| Crystal | Symmetry | System | Method | Remark | Result | lab value |
|---|---|---|---|---|---|---|
| PtCu<sub>6</sub> | Fmmm, no. 69 | - | EAM (force field) | without LO-TO splitting | highest phonon wavenumber at q = 0 (without LO–TO splitting) 242 1/cm | - |
| Cr<sub>5</sub>Ru<sub>3</sub> | Cmmm, no. 65 | in the Cr<sub>5</sub>Fe<sub>3</sub> lattice | r²SCAN | - | density of states within about 0.2 eV of the Fermi energy 1.081 states/eV per atom; shear modulus (VRH average) 101.1 GPa; Young's modulus (Voigt–Reuss–Hill average) 272.5 GPa; ν<sub>VRH</sub> 0.347; aggregate compressional wave velocity V<sub>P</sub> 6.744 km s⁻¹; polycrystalline transverse sound velocity 3.263 km s⁻¹ | - |
| C<sub>6</sub>H<sub>8</sub>B<sub>2</sub>Te<sub>4</sub> | P-1, no. 2 | 1 GPa | rVV10 | - | hole eff. mass (directional harmonic avg.) 0.976 m0 | - |
| Mg2ZrTiO6 | P4/mmm | - | revTPSS | - | formation energy -2.50 eV atom⁻¹ | - |
| CaI2 | Pnma | - | HSE | - | average volume per atom 43.5 Å³/atom | - |
| ZnLuAlSe<sub>4</sub> | I-4, no. 82 | - | r²SCAN | - | second-order elastic constant C<sub>13</sub> 30.31 GPa; second-order elastic constant C<sub>33</sub> 33.43 GPa; second-order elastic constant C<sub>44</sub> 21.52 GPa; ν<sub>VRH</sub> 0.342; aggregate compressional wave velocity V<sub>P</sub> 3.110 km s⁻¹; polycrystalline transverse sound velocity 1.523 km s⁻¹ | - |
| YLuN<sub>2</sub> | P-3m1, no. 164 | biaxially strained by +2.4% in the (0001) plane, cell otherwise fixed | HSE | - | average nearest-neighbor distance 2.449 Å; shortest Y–neighbor distance in the first coordination shell 2.462 Å; longest Y bond length in the first coordination shell 2.464 Å | - |
| In<sub>3</sub>GaAs<sub>3</sub>P | P4/mmm, no. 123 | - | GGA-PBEsol | - | reflectivity at 589 nm 64.01 %; refractive index at a wavelength of 589 nm 5.017; extinction coefficient at 589 nm 4.422; refractive index at a wavelength of 193 nm 1.187; extinction coefficient at 193 nm 2.262 | - |
| WC | P4/nmm | - | DFT-LDA | - | density of states within about 0.2 eV of the Fermi energy 0.487 states/eV per atom; average Fermi velocity 7.024 10⁵ m/s | - |
| tetragonal Mg₂ScHg | I4/mmm | - | PET-OMat-S (machine-learned potential) | - | formation energy -0.22 eV atom⁻¹ | - |
| SrMoF<sub>6</sub> | R-3, no. 148 | - | CHGNet 0.3.0 (machine-learned potential) | without LO-TO splitting | highest phonon wavenumber at q = 0 (without LO–TO splitting) 669 1/cm | - |
| Mg<sub>3</sub>CrO<sub>6</sub> | R3, no. 146 | - | B1WC | - | average volume per atom 9.8 Å³/atom | - |
| Li6PO5I | F-43m | - | HSE | - | ρ<sub>calc</sub> 3.132 g cm⁻³; average nearest-neighbor distance 1.870 Å; unit-cell parameter a 8.400 Å; mean bond length between the I site and its 12 nearest neighbours 2.974 Å | - |
| Rb<sub>3</sub>SiTe<sub>3</sub> | C2/m, no. 12 | - | GGA-PBEsol | - | ρ<sub>calc</sub> 3.966 g cm⁻³; average nearest-neighbor distance 2.965 Å; unit-cell parameter a 9.833 Å; unit-cell parameter b 14.07 Å; unit-cell edge length c 9.010 Å; cell angle beta (conventional cell) 116.3 deg | - |
| Ba3Ca2Nb4O15 | P3m1 | - | r²SCAN | - | calculated energy gap 3.06 eV | - |
| Ca<sub>4</sub>VBi<sub>5</sub>O<sub>13</sub> | Pm, no. 6 | - | r²SCAN | - | maximum atom-resolved spin moment 1.830 Bohr magnetons | - |
| Li<sub>2</sub>PdSe<sub>2</sub> | Cmc2<sub>1</sub>, no. 36 | - | GGA-PBEsol | - | calculated energy gap 0.28 eV | - |
| Lu<sub>3</sub>NbO<sub>7</sub> | Pnma, no. 62 | in the La<sub>3</sub>NbO<sub>7</sub> lattice | HSE | - | calculated minimum direct energy gap 4.428 eV | unstrained Lu3NbO7 (alloy, Fm-3m): band gap 3.8 eV (absorption edge in optical transmission) |
| ZrCu<sub>2</sub>Si | P6<sub>3</sub>/mmc, no. 194 | - | OFR2 | - | average volume per atom 14.4 Å³/atom | - |
| HfZr<sub>7</sub>C<sub>4</sub>O | R3m, no. 160 | - | r²SCAN | - | density of states within about 0.4 eV of the Fermi energy 0.403 states/eV per atom; shear modulus (VRH average) 85.39 GPa; Young's modulus (Voigt–Reuss–Hill average) 216.9 GPa; second-order elastic constant C<sub>11</sub> 323.1 GPa; second-order elastic constant C<sub>12</sub> 88.57 GPa; second-order elastic constant C<sub>13</sub> 81.92 GPa | - |
| Cu<sub>2</sub>GaAlS<sub>4</sub> | I-4, no. 82 | - | r²SCAN | - | average volume per atom 18.5 Å³/atom | - |
| La<sub>2</sub>FeAlO<sub>6</sub> | C2/m, no. 12 | +2% (001) biaxial strain | optB88-vdW | - | net magnetization 0.50 μB per atom | - |
| Ru<sub>3</sub>Mo<sub>3</sub>Ni<sub>2</sub> | P4mm, no. 99 | - | r²SCAN | - | density of states within about 0.2 eV of the Fermi energy 0.712 states/eV per atom; shear modulus (VRH average) 126.5 GPa; Young's modulus (Voigt–Reuss–Hill average) 328.2 GPa; second-order elastic constant C<sub>11</sub> 373.2 GPa; second-order elastic constant C<sub>12</sub> 219.1 GPa; second-order elastic constant C<sub>13</sub> 210.4 GPa | - |
| CO<sub>2</sub> phase III | - | +2.4% [100] uniaxial strain, lateral dimensions fixed | HSE06+D3 | - | calculated energy gap 8.33 eV | - |